Computed values

PBEsol gives the (100) surface of Ga2AlP3 (space group I-4m2) (7.7 Å film) a theoretical band gap of 1.17 eV. PBE0 gives MoSSe (space group P-3m1, No. 164) a theoretical widest gap near the Fermi level of 2.027 eV and a theoretical gap between filled and empty levels of 2.027 eV. In the lab, MoSSe (P3m1) shows an optical gap of 1.78 eV (film, 1 layer, 0 K, photoluminescence of the neutral exciton). PBE gives FeB-type titanium monosilicide(100) (6.5 Å film) (remark: doubtful) a work function of 2.97 eV. revPBE gives a two-dimensional structure of TaWS4 a density of states within about 0.4 eV of the Fermi level of 0.402 states/eV per atom.